First-principles data

Calculations on monoclinic Cd$_{3}$PI$_{3}$ (Pm) with RS-DDH yield a calculated largest eigenvalue gap in the neighborhood of the Fermi level of 2.548 eV and a calculated energy gap between occupied and unoccupied states of 2.548 eV. Calculations on a substitutional Ag impurity at the Cu site in stannite-type copper cadmium tin sulfide (1 out of 8) with AK13 yield a calculated largest eigenvalue gap in the neighborhood of the Fermi level of 0.934 eV and a calculated energy gap between occupied and unoccupied states of 0.776 eV. In experiments on undoped Cu2CdSnS4 (stannite, I-42m), the band gap is 1.29 eV (direct). Calculations on a substitutional I impurity at the S site in tetragonal BeCu$_{2}$SiS$_{4}$ (I$\bar{4}$2m) (1 out of 20) with CAM-B3LYP yield a calculated largest eigenvalue gap in the neighborhood of the Fermi level of 3.967 eV, a calculated energy gap between occupied and unoccupied states of 3.967 eV, a net spin magnetisation per cell of 1 μ_B and a maximum local spin moment of 0.277 μ_B. Calculations on a substitutional Sb impurity at the S site (site 2 of 3) in trigonal Pb$_{6}$S$_{5}$Te (P$\bar{3}$m1) (1 out of 15) with SOGGA (remark: doubtful: the moment doesn't fit the electron count, so bands are partly filled on this k-mesh) yield a calculated largest eigenvalue gap in the neighborhood of the Fermi level of 0.248 eV and a calculated energy gap between occupied and unoccupied states of 0.000 eV. With r²SCAN, we obtain for a substitutional As impurity at the O site (site 3 of 3) in tetragonal Sr$_{2}$SnO$_{4}$ (strontium orthostannate) (P4$_{2}$/ncm) (1 out of 16) a calculated largest eigenvalue gap in the neighborhood of the Fermi level of 2.184 eV and a calculated energy gap between occupied and unoccupied states of 0.000 eV. When undoped Sr2SnO4 (Cmce) is measured, the optical gap is 4.6 eV (roughly, at an unstated temperature, by optical absorption). Calculations on a neutral I-on-Te antisite in vacancy-ordered double perovskite Rb2TeI6 (P4/mnc) (36-atom cell) with r²SCAN yield a calculated largest eigenvalue gap in the neighborhood of the Fermi level of 0.439 eV and a calculated energy gap between occupied and unoccupied states of 0.439 eV. When undoped Rb2TeI6 (P4/mnc) is measured, the optical gap is 1.43 eV (optical). Calculations on a substitutional Zn impurity at the Ga site in trigonal In$_{5}$GaP$_{2}$As$_{4}$ (P3m1) (1 out of 4) with HSE06 yield a calculated largest eigenvalue gap in the neighborhood of the Fermi level of 0.630 eV and a calculated energy gap between occupied and unoccupied states of 0.000 eV. Calculations on monoclinic tungsten aluminum oxide WAlO$_{4}$ (C2/m) with HSEsol yield a calculated largest eigenvalue gap in the neighborhood of the Fermi level of 2.323 eV and a calculated energy gap between occupied and unoccupied states of 2.323 eV. With HSE06+D3(BJ), we obtain for rhombohedral Sb4SSeTe4 (R3m) a calculated largest eigenvalue gap in the neighborhood of the Fermi level of 0.242 eV and a calculated energy gap between occupied and unoccupied states of 0.242 eV. Calculations on a neutral vacant Ca site in johachidolite (CaAlB$_{3}$O$_{7}$) (48-atom host supercell) with DSH yield a calculated largest eigenvalue gap in the neighborhood of the Fermi level of 6.885 eV, a calculated energy gap between occupied and unoccupied states of 1.350 eV, a net spin magnetisation per cell of 2 μ_B and a maximum local spin moment of 0.347 μ_B. With HSE06, we obtain for trigonal ordered ZnS$_{0.625}$Te$_{0.375}$ (P3m1) a calculated largest eigenvalue gap in the neighborhood of the Fermi level of 1.131 eV and a calculated energy gap between occupied and unoccupied states of 1.131 eV. With DD-r²SCANH, we obtain for a substitutional Ba impurity at the K site in triclinic K$_{2}$B$_{2}$S$_{7}$ (P$\bar{1}$) (1 out of 8) a calculated largest eigenvalue gap in the neighborhood of the Fermi level of 2.726 eV, a calculated energy gap between occupied and unoccupied states of 2.726 eV, a net spin magnetisation per cell of 1 μ_B and a maximum local spin moment of 0.260 μ_B.